## cubic V2ZrO7 (Pa-3, No. 205), Pt incorporated on the Zr sublattice (Pt_{Zr}), site fraction 1/4
HSE results
theoretical width of the largest electronic gap close to EF: 3.252 eV
theoretical energy of the lowest unoccupied state relative to the highest occupied state: 3.252 eV
lab value: undoped V2ZrO7 (Pa-3): optical gap 2.05 eV (ceramic, 298 K, UV-vis absorption)

## Ta4SrO11 (P6_322, No. 182), Pb incorporated on the Ta sublattice (Pb_{Ta}) (site 2 of 2), site fraction 1/8
r2SCAN+rVV10 results
remark: doubtful: the moment doesn't fit the electron count, so bands are partly filled on this k-mesh
theoretical width of the largest electronic gap close to EF: 2.516 eV
theoretical energy of the lowest unoccupied state relative to the highest occupied state: 0.000 eV

## rutile TiO2 (P4_2/mnm, No. 136)
GW (G0W0 from r2SCAN) results
theoretical width of the largest electronic gap close to EF: 3.298 eV
theoretical energy of the lowest unoccupied state relative to the highest occupied state: 3.298 eV
lab value: band gap 3.0 eV (rutile)

## Li2BeSiTe4 (I-4), Al substituting for Be, 1 in 4
HSE results
theoretical width of the largest electronic gap close to EF: 2.016 eV
theoretical energy of the lowest unoccupied state relative to the highest occupied state: 0.000 eV

## PdCsO6I (P312, No. 149), neutral Cs self-interstitial (Cs_{i}), 27 atoms per supercell
TASK results
theoretical width of the largest electronic gap close to EF: 1.848 eV
theoretical energy of the lowest unoccupied state relative to the highest occupied state: 0.000 eV

## stannite SnCdCu2Se4 (I-42m, No. 121), Sc incorporated on the Cu sublattice (Sc_{Cu}), site fraction 1/10
optPBE-vdW results
theoretical width of the largest electronic gap close to EF: 0.263 eV
theoretical energy of the lowest unoccupied state relative to the highest occupied state: 0.000 eV
lab value: undoped SnCdCu2Se4 (I-42m): band gap 0.89 eV

## Pb5Mg2S4Se3 (R3m, No. 160), neutral S vacancy defect (Vac_{S}) (site 3 of 4), 42 atoms per supercell
HSE results
theoretical width of the largest electronic gap close to EF: 0.697 eV
theoretical energy of the lowest unoccupied state relative to the highest occupied state: 0.697 eV

## LiO2Cl, sheet
HSE results
theoretical width of the largest electronic gap close to EF: 5.485 eV
theoretical energy of the lowest unoccupied state relative to the highest occupied state: 5.485 eV

## Bi3O4Br (P4/mmm, No. 123)
vdW-DF2 results
theoretical width of the largest electronic gap close to EF: 1.064 eV
theoretical energy of the lowest unoccupied state relative to the highest occupied state: 1.064 eV

## Ge4SeTe3 (Pm), neutral Se-on-Te antisite (site 1 of 2), 32-atom cell
WC results
theoretical width of the largest electronic gap close to EF: 0.446 eV
theoretical energy of the lowest unoccupied state relative to the highest occupied state: 0.446 eV

## Zn4Cd2S5Se (Cm, No. 8), neutral Cd self-interstitial (Cd_{i}), 36 atoms per supercell
r2SCAN+D3(BJ) results
theoretical width of the largest electronic gap close to EF: 0.781 eV
theoretical energy of the lowest unoccupied state relative to the highest occupied state: 0.145 eV

## HfMgN2 (I4_1/amd, No. 141), Ca incorporated on the Mg sublattice (Ca_{Mg}), x_Ca = 25%
HSE results
theoretical width of the largest electronic gap close to EF: 1.547 eV
theoretical energy of the lowest unoccupied state relative to the highest occupied state: 1.547 eV